1. Cs2NaInF6 [Fm-3m]: GGA-PBE average volume per atom 18.6 Å³/atom [experiment: volume = 17.65 Å³/atom (diffraction)]
2. trigonal PdNa$_{2}$GeO$_{4}$ [P-3m1, trigonal]: GGA-PBEsol calculated VBM–CBM gap 0.00 eV